DFT results

IrNiSi (P4/nmm) by r2SCAN → lattice constant a 3.511 Å, lattice constant c 5.980 Å, density 12.57 g/cm³, mean distance to the nearest neighbour 2.330 Å
Ba2 Ru1 S6 Sr1 (I4/m), external pressure of 1.5 GPa by PBEsol → lattice constant a 6.424 Å, lattice constant c 11.39 Å, density 4.633 g/cm³, mean distance to the nearest neighbour 2.518 Å, shortest distance from Sr to its first shell of neighbours 2.772 Å, longest distance from Sr to its first shell of neighbours 3.142 Å
C14H10N4O4 (P-1) by HSE06+D3 → lattice constant a 3.743 Å, lattice constant b 7.558 Å, lattice constant c 12.28 Å, density 1.471 g/cm³, mean distance to the nearest neighbour 1.137 Å, shortest distance from H to its first shell of neighbours 1.045 Å [lab value: a = 3.684, b = 7.582, c = 12.451 Å (single crystal, 298 K, single-crystal X-ray diffraction, on the paper's own axes)]
Hf1 Pd1 Si1 (Pnma), +1.5% (001) biaxial strain by r2SCAN → lattice constant a 6.662 Å, lattice constant b 3.928 Å, lattice constant c 7.476 Å, density 10.63 g/cm³, mean distance to the nearest neighbour 2.572 Å, shortest distance from Pd to its first shell of neighbours 2.482 Å [lab value: Hf1 Pd1 Si1 (Pnma): a = 6.57, b = 3.874, c = 7.565 Å (diffraction, on the paper's own axes)]
Rb4PtAs2 (R-3m), at 6 GPa by r2SCAN → lattice constant a 5.481 Å, lattice constant c 25.70 Å, density 5.117 g/cm³, mean distance to the nearest neighbour 2.855 Å, shortest distance from Pt to its first shell of neighbours 2.314 Å, longest distance from Pt to its first shell of neighbours 2.314 Å
Ir2 P2 Sr1 (I4/mmm), uniaxially strained by -3% along [110] by r2SCAN → lattice constant a 3.892 Å, lattice constant c 12.17 Å, density 9.627 g/cm³, mean distance to the nearest neighbour 2.520 Å, shortest distance from Sr to its first shell of neighbours 3.210 Å, longest distance from Sr to its first shell of neighbours 3.612 Å
In5N2Sb3 (Imm2), +1.6% uniaxial strain along [010] by r2SCAN → lattice constant a 3.480 Å, lattice constant b 24.93 Å, lattice constant c 5.463 Å, density 6.780 g/cm³, mean distance to the nearest neighbour 2.499 Å, shortest distance from N to its first shell of neighbours 2.135 Å
Ba1 Bi2 Zn2 (I4/mmm), uniaxially strained by +0.5% along [110] by r2SCAN → lattice constant a 5.074 Å, lattice constant c 11.02 Å, density 8.030 g/cm³, mean distance to the nearest neighbour 2.910 Å, shortest distance from Bi to its first shell of neighbours 2.966 Å, longest distance from Bi to its first shell of neighbours 2.966 Å
Cl1 F1 H4 K6 (C2/m) by HSE06 → lattice constant a 21.08 Å, lattice constant b 4.064 Å, lattice constant c 7.106 Å, density 1.697 g/cm³, mean distance to the nearest neighbour 2.816 Å, β of the conventional cell 109.5 °
Ag3Cl5 (C2/m), +2% uniaxial strain along [010] by r2SCAN → lattice constant a 11.20 Å, lattice constant b 6.223 Å, lattice constant c 7.906 Å, density 4.223 g/cm³, mean distance to the nearest neighbour 2.458 Å, shortest distance from Ag to its first shell of neighbours 2.451 Å
W3NbSe8 (P-6m2) by r2SCAN+D3(BJ) → lattice constant a 3.337 Å, lattice constant c 25.98 Å, density 8.457 g/cm³, mean distance to the nearest neighbour 2.546 Å
Al5 Fe4 Ir1 (P4/mmm), -1.6% (001) biaxial strain by PBEsol → lattice constant a 2.837 Å, lattice constant c 14.54 Å, density 7.811 g/cm³, mean distance to the nearest neighbour 2.465 Å, shortest distance from Al to its first shell of neighbours 2.449 Å, longest distance from Al to its first shell of neighbours 3.198 Å
18R-SnSe2 (R-3m) by r2SCAN+D3(BJ) → lattice constant a 3.826 Å, lattice constant c 55.93 Å, density 5.832 g/cm³, mean distance to the nearest neighbour 2.713 Å [lab value: SnSe2 (trigonal, P-3m1): density = 6.01 g/cm³]
B5AlN4P2 (R3), +1% biaxial strain in the (0001) plane by HSE06 → lattice constant a 4.983 Å, lattice constant c 15.02 Å, density 3.069 g/cm³, mean distance to the nearest neighbour 1.634 Å, shortest distance from B to its first shell of neighbours 1.481 Å, longest distance from B to its first shell of neighbours 1.691 Å
Ga1 Ni5 P1 (P4/mmm) by r2SCAN → lattice constant a 3.576 Å, lattice constant c 6.160 Å, density 8.310 g/cm³, mean distance to the nearest neighbour 2.301 Å, shortest distance from Ni to its first shell of neighbours 2.213 Å, longest distance from Ni to its first shell of neighbours 2.529 Å
Ag1 La1 O8 S1 Se1 (P3m1) by HSE06 → lattice constant a 5.375 Å, lattice constant c 7.676 Å, density 4.200 g/cm³, mean distance to the nearest neighbour 1.711 Å, shortest distance from S to its first shell of neighbours 1.468 Å, longest distance from S to its first shell of neighbours 1.475 Å